DFT results

rock-salt LiCl [Fm-3m], Mg substituting for Li, 1 in 16
functional: DFT (LDA)
computed maximum gap around the Fermi energy: 5.225 eV
computed electronic gap between occupied and empty levels: 0.000 eV
observed: undoped LiCl (Fm-3m): band gap 9.4 eV

rhombohedral B$_{2}$NP [#160], C on the P site, 1/7 substitution
functional: mBJ
computed maximum gap around the Fermi energy: 1.208 eV
computed electronic gap between occupied and empty levels: 0.000 eV

ilmenite sodium niobate, neutral antisite Nb on the Na sublattice, supercell of 40 atoms
functional: DFT-PBEsol
computed maximum gap around the Fermi energy: 2.870 eV
computed electronic gap between occupied and empty levels: 0.213 eV
observed: undoped NaNbO3 (Pbcm): band gap 3.4 eV (photoconductivity)

β-silicon nitride [#176]
functional: HSE03
computed maximum gap around the Fermi energy: 5.516 eV
computed electronic gap between occupied and empty levels: 5.516 eV
observed: Si3N4 (amorphous): band gap 5.0 eV (stoichiometric)

trigonal SnSi$_{5}$C$_{6}$ [#156]
functional: DFT-PBEsol
computed maximum gap around the Fermi energy: 0.625 eV
computed electronic gap between occupied and empty levels: 0.625 eV

hexagonal ordered Ge$_{1.5}$Si$_{1.5}$N$_{4}$ [#174], neutral antisite Si on the Ge sublattice, supercell of 28 atoms
functional: PW91
computed maximum gap around the Fermi energy: 2.988 eV
computed electronic gap between occupied and empty levels: 2.988 eV

β-hafnium nitride chloride, +1.6% biaxial strain in the (0001) plane, indexed on the ordered cell
functional: DFT (LDA)
computed maximum gap around the Fermi energy: 2.036 eV
computed electronic gap between occupied and empty levels: 2.036 eV
observed: unstrained HfNCl (β, R-3m): band gap 3.5 eV (indirect, approximate)

orthorhombic ordered Hf$_{0.25}$Ti$_{0.75}$O$_{2}$ [#65]
functional: DFT-PBEsol
computed maximum gap around the Fermi energy: 1.955 eV
computed electronic gap between occupied and empty levels: 1.955 eV